Simulation summary

Task: estimate the WC result for AlBAs₂ (space group P-4m2, tetragonal).
Answer: hole effective mass (harmonic mean over directions) 0.217 m₀

Q: What does DFT (LDA) give for NbNaN₂ (space group R-3m, rhombohedral)?
A: The calculated direct band gap is 1.285 eV.

Q: What does DFT-PBEsol give for ZrWAl6 (space group P4/mmm)?
A: The incompressibility is 128 GPa.

Q: What does DFT (r2SCAN) give for PtTe (space group P6₃/mmc, hexagonal)?
A: The orientationally averaged unscreened plasma frequency is 7.109 eV, the ab-plane unscreened plasma frequency is 6.385 eV, the ħω_p,c is 8.370 eV, the bulk resistivity × MFP, directional mean is 8.409 10⁻¹⁶ Ω m², the basal-plane ρλ is 10.74 10⁻¹⁶ Ω m² and the ρ_0λ along c is 5.863 10⁻¹⁶ Ω m².

Task: estimate the DFT-PBEsol result for ordered Si₀.₅Ge₀.₅ (space group P-6m2, hexagonal).
Answer: C33 188.0 GPa, C44 43.76 GPa, isotropic Poisson ratio (VRH) 0.220, empirical Vickers hardness estimate 8.485 GPa, polycrystalline longitudinal elastic wave velocity v_l 6.303 km/s and polycrystalline transverse sound velocity 3.779 km/s

Q: What does revPBE give for L12 ZrIr3 (space group Pm-3m) (+3% biaxial strain in the (001) plane)?
A: The volume is 16.4 A^3/atom.
In experiments on unstrained ZrIr3 (Pm-3m), the volume is 15.33 Å³/atom (diffraction).

Task: estimate the DFT-PBEsol result for wurtzite aluminum nitride (+1.2% biaxial strain parallel to (0001)).
Answer: strain energy 3.774 meV/atom and average in-plane stress (tensile positive) 5.130 GPa

Task: estimate the DFT (LDA) result for ordered ZnS₀.₅Te₀.₅ (space group P-4m2, tetragonal) ((001) in-plane biaxial strain of +3.6%, no out-of-plane cell relaxation).
Answer: average electron effective mass 0.10 m₀

Q: What does optB88-vdW give for delafossite RhCuO₂ ((0001) in-plane biaxial strain of +1.6%, no out-of-plane cell relaxation)?
A: The strain energy is 5.867 meV/atom and the average in-plane stress (tensile positive) is 4.682 GPa.

Task: estimate the DFT (LDA) result for tungsten (W) (space group Im-3m, cubic).
Answer: density of states N(E) averaged over approximately E_F ± 0.2 eV 0.474 states/eV per atom, average Fermi velocity 8.344 10⁵ m/s, orientationally averaged unscreened plasma frequency 8.098 eV and bulk resistivity × MFP, directional mean 7.432 10⁻¹⁶ Ω m²
Experiment gives W (Im-3m) a plasma energy of 6.4 eV. Experiment gives W (Im-3m) a product of resistivity and mean free path of 10.1 10⁻¹⁶ Ω m² (film, by Fuchs' model, Fuchs-Sondheimer fit of resistivity against thickness).

Task: estimate the DFT-PBEsol result for D022 NbPd3 (space group I4/mmm).
Answer: formation enthalpy -0.47 eV/atom

Task: estimate the DFT-PBEsol result for ordered LiI₀.₇₅Br₀.₂₅ (space group Pm-3m, cubic).
Answer: volume 24.4 A^3/atom

Q: What does PET-OMAD-S (machine-learned potential) give for YAg2 (space group I4/mmm)?
A: The volume is 20.5 A^3/atom.

Task: estimate the DFT-PBEsol result for Li (space group Im-3m) (at 2 GPa).
Answer: volume 17.8 A^3/atom
Experiment gives Li (Im-3m) at ambient pressure a volume of 21.61 Å³/atom (293 K, diffraction).

Task: estimate the DFT-PBEsol result for hexagonal close-packed rhenium.
Answer: elastic Debye temperature θ_D 401.6 K
Measurements on Re (P63/mmc) find a Debye temperature of 430 K (compiled low-temperature limit).

Task: estimate the DFT-PBEsol result for 3C-gallium(III) phosphide.
Answer: arithmetic mean of the Voigt and Reuss shear moduli 53.52 GPa, E_Hill 132.6 GPa, C11 135.1 GPa, C12 59.60 GPa, C44 67.63 GPa and maximum zone-centre phonon frequency ω_max of the modelled cell 358.9 cm⁻¹
In the lab, it shows a shear modulus of 58 GPa (zincblende, isotropic polycrystal average), a Young's modulus of 140 GPa, a C11 of 140.5 GPa (cubic), a C12 of 62.03 GPa and a C44 of 70.5 GPa (single crystal, 298 K).

Q: What does DFT-PBEsol give for GaNi₂Zr (space group Fm-3m, cubic) (same cell size and shape as TiNi₂Ga)?
A: The average nearest-neighbor distance is 2.515 Å and the mean bond length between the Zr site and its 8 nearest neighbours is 2.515 Å.

Q: What does DFT-PBEsol give for BaMg2P2 (space group P-3m1) (on the lattice of BaCd2P2)?
A: The calculated band gap is 1.05 eV.

Q: What does DFT-PBEsol give for tetragonal platinum monosulfide (-3% biaxial strain parallel to (001))?
A: The lowest optical-branch frequency at the BZ center (negative for an imaginary mode) is 106.0 cm⁻¹.

Q: What does PET-MAD-S 1.6+D3(BJ) (machine-learned potential) give for TiSiC2 (space group R3m) (-1% biaxial strain in the (0001) plane)?
A: The volume is 11.4 A^3/atom.

Task: estimate the DFT-PBE result for rhombohedral LN (space group R3c, rhombohedral) (at 16 GPa).
Answer: average electron effective mass 1.12 m₀

Task: estimate the MS2 result for Ca2Ge (space group Fm-3m).
Answer: calculated direct band gap 0.712 eV

Q: What does MACE-MPA-0 (machine-learned potential) give for rock-salt NbC (space group Fm-3m) (+2% biaxial strain in the (001) plane)?
A: The volume is 11.8 A^3/atom.
When unstrained NbC (Fm-3m) is measured, the volume is 11.16 Å³/atom (diffraction).

Q: What does DFT-PBEsol give for B2 cobalt aluminide (uniaxial strain ∥ [001]: -2%)?
A: The ρ_0λ along c is 18.70 10⁻¹⁶ Ω m², the strain energy is 3.778 meV/atom and the uniaxial stress σ (positive in tension) is -5.438 GPa.

Q: What does DFT (LDA) give for 2H-tin(IV) sulfide (space group P-3m1, trigonal)?
A: The hole effective mass (harmonic mean over directions) is 0.532 m₀.

Task: estimate the DFT-PBE result for bcc rubidium.
Answer: volume 74.2 A^3/atom
Experiment gives it a volume of 87.10 Å³/atom (5 K, diffraction).

Q: What does DFT (LDA) give for C15 Ir₂Sr (-3% biaxial strain parallel to (001))?
A: The calculated band gap is 0.00 eV.
In the lab, unstrained Ir2Sr (Fd-3m) shows a band gap of 0 eV (a metal, no gap).

Task: estimate the DFT-PBE result for PtRe (space group Pmma, orthorhombic).
Answer: formation enthalpy -0.05 eV/atom

Task: estimate the PET-MAD-S 1.6 (machine-learned potential) result for WMgBa₂S₆ (space group Fm-3m, cubic).
Answer: polycrystalline longitudinal elastic wave velocity v_l 4.795 km/s, polycrystalline transverse sound velocity 2.636 km/s and elastic Debye temperature θ_D 307.0 K

Task: estimate the hybrid DFT (HSE06) result for B2NAs (space group P-4m2).
Answer: calculated band gap 0.78 eV

Q: What does HSE06@PBE give for ordered Na₀.₂₅Li₀.₇₅I (space group Pm-3m, cubic)?
A: The calculated band gap is 5.10 eV.

Task: estimate the DFT (LDA) result for AuAgI₂ (space group I4/mcm, tetragonal) (remark: without LO-TO splitting).
Answer: highest-frequency Γ mode without LO–TO splitting 167 cm⁻¹